First-principles data

Task: estimate the DFT-LDA result for Zr2CS MAX phase (P63/mmc).
Answer: V/N 14.8 Å³/atom
Experimentally, it has a volume of 15.12 Å³/atom (diffraction).

Q: What does MACE-MPA-0 (machine-learned potential) give for Sr4BaS5 (I4/mmm)?
A: The V/N is 29.2 Å³/atom.

Q: What does r²SCAN+rVV10 give for inverse Heusler Mn2RuSn (F-43m) (-1.5% biaxial strain in the (111) plane)?
A: The V/N is 15.2 Å³/atom.

Task: estimate the PET-OMat-S (machine-learned potential) result for orthorhombic Ag1 Al2 Co4 Cu1 (Cmmm) (+4.5% biaxial strain in the (001) plane).
Answer: V/N 13.1 Å³/atom

Q: What does rVV10 give for trigonal Mo1 S3 Sn1 Te1 (P3m1)?
A: The V/N is 24.0 Å³/atom.

Q: What does DFT (PBEsol) give for trigonal Al2 As1 P1 (P3m1) (at 2 GPa)?
A: The V/N is 21.2 Å³/atom.

Task: estimate the PET-OMAD-S (machine-learned potential) result for HfTa2Nb2 (P-1).
Answer: V/N 18.3 Å³/atom

Task: estimate the HSEsol result for Co2Si (Fm-3m).
Answer: V/N 11.5 Å³/atom
In experiments on Co2Si (Pnma), the volume is 10.89 Å³/atom (diffraction).

Task: estimate the r²SCAN+SOC result for orthorhombic Bi1 Hg1 Rb2 (Cmcm).
Answer: V/N 41.7 Å³/atom

Task: estimate the DFT (PBEsol) result for spinel Si3N4.
Answer: V/N 8.3 Å³/atom
Measurements on Si3N4 (P63/m) find a volume of 10.39 Å³/atom (200 K, diffraction).

Task: estimate the r2SCAN meta-GGA result for trigonal Au2 Ba1 P2 Sr1 (P-3m1).
Answer: V/N 24.4 Å³/atom

Task: estimate the r2SCAN meta-GGA result for TiTa2C2 (Immm).
Answer: V/N 12.7 Å³/atom

Task: estimate the MACE-MPA-0 (machine-learned potential) result for monoclinic As3 Cd3 Ga1 In2 S3 (Cm).
Answer: V/N 27.1 Å³/atom

Q: What does r2SCAN meta-GGA give for half-Heusler ScPtSb (-1% biaxial strain in the (110) plane)?
A: The V/N is 21.1 Å³/atom.

Q: What does vdW-DF3-opt2 give for tetragonal Ba1 Cu3 In1 (I4mm)?
A: The V/N is 21.1 Å³/atom.

Task: estimate the MS1 result for rock-salt SnTe.
Answer: V/N 31.7 Å³/atom
In the lab, it shows a volume of 31.55 Å³/atom (diffraction).